Computed values

PtMn3N (P4/nmm, tetragonal) by r²SCAN+rVV10 -> average volume per atom 12.7 A^3/atom; vs experiment: PtMn3N (Pm-3m): volume 12.53 Å³/atom (diffraction)